DFT results

With PBEsol, we obtain for hexagonal InPd2La3Mg3 (P-62m) an atomic volume of 24.3 Å³/atom.
Calculations on MnP-type VS with r2SCAN yield an atomic volume of 13.5 Å³/atom. When VS (Pnma) is measured, the volume is 14.11 Å³/atom (diffraction).